We ran r²SCAN on Sr2Rh3Ga5 (Ibam) and found that its absorptive part of the interband relative permittivity at 3 eV is 8.8 and its absorptive part of the interband relative permittivity at 5 eV is 5.1.

We ran r²SCAN on Ni₁₅Fe₄Ti (P4/mmm) and found that its formation energy from the elements is -0.18 eV/atom.

When GaHgSeBr (P3m1) is calculated with HSE06, the computed band-gap energy is 1.55 eV.

When Ir₃FeLa₂P₄ (P4̄m2) is calculated with r²SCAN, the N(EF) with SOC is 0.49 per eV per atom and the cohesive energy per atom with spin-orbit coupling (SOC) is 5.56 eV/atom.

We ran r²SCAN on NdRuAsO (P4/nmm) and found that its 450 nm reflectance is 37 %, its 550 nm reflectance is 45 %, its 633 nm reflectance is 45 % and its 650 nm reflectance is 44 %.

We ran r²SCAN on Al₄Ir₃Fe (I4/mmm) and found that its 450 nm reflectance is 39 %, its 550 nm reflectance is 44 %, its 633 nm reflectance is 44 % and its 650 nm reflectance is 44 %.

When W₂AgYO₈ (C2/m) is calculated with GW (G0W0 from r2SCAN), the computed direct band gap is 4.98 eV, the QP renormalization factor Z_VBM is 0.76, the quasiparticle renormalization factor Z at the CBM is 0.81, the computed band gap including spin-orbit coupling is 4.78 eV and the computed lowest direct energy gap with spin–orbit effects is 4.89 eV.

We ran r2SCAN+rVV10 shifted to the HSE06 gap on SnS (Cmcm) and found that its zero-frequency electronic refractive index is 2.76, its high-frequency relative permittivity is 7.64, its refractive index at 589 nm is 3.17, its double refraction at long wavelengths is 0.567, its birefringence at 589 nm is 0.832 and its photon energy at which the direct absorption coefficient reaches 1 μm⁻¹ is 2.13 eV. In experiments on SnS (Pnma), the electronic permittivity is 14 (single crystal, along c, 300 K, oscillator fit to polarised far-infrared reflectivity). In experiments on SnS (orthorhombic), the refractive index is 3.6 (single crystal, infrared, extrapolated to zero wavelength, excluding lattice and free-carrier parts, infrared reflection).

When RhCdRbBr₆ (P312) is calculated with r2SCAN + spin-orbit coupling, the SOC-induced valence-band spin splitting is 5 meV and the magnitude of the conduction-band spin splitting is 1 meV.

When Hg₂SrRb₃F₉ (P3̄m1) is calculated with r²SCAN, the in-plane (ab) hole effective mass is 2.0 m₀ and the hole mass parallel to the c-axis is 2.1 m₀.

When LaTaO₆Te (P1̄) is calculated with r²SCAN, the La 5d orbital occupancy per atom is 1.1, the mean energy of the filled lanthanum 5d states measured from the valence band edge is -3.06 eV, the La 4f orbital occupancy per atom is 0.2, the mean energy of the filled lanthanum 4f states measured from the valence band edge is -2.11 eV, the Ta 5d orbital occupancy per atom is 2.4 and the mean energy of the filled tantalum 5d states measured from the valence band edge is -3.36 eV.

We ran r²SCAN on AlSc₄C₂Sb (P6̄m2) and found that its absorptive part of the interband relative permittivity at 0.5 eV is 14, its absorptive part of the interband relative permittivity at 0.75 eV is 34, its absorptive part of the interband relative permittivity at 1 eV is 28, its absorptive part of the interband relative permittivity at 1.25 eV is 17, its absorptive part of the interband relative permittivity at 1.5 eV is 16 and its absorptive part of the interband relative permittivity at 2 eV is 13.